Simulation summary

Sn3N4 in Pnma, fixed Zr3N4 cell; hybrid DFT (HSE06); computed minimum direct band gap 1.428 eV [experiment: unstrained Sn3N4 (Fd-3m): band gap 1.6 eV (powder, soft X-ray absorption and emission spectroscopy)]
Cd3S2Te in P3m1; rSCAN; computed minimum direct band gap 0.274 eV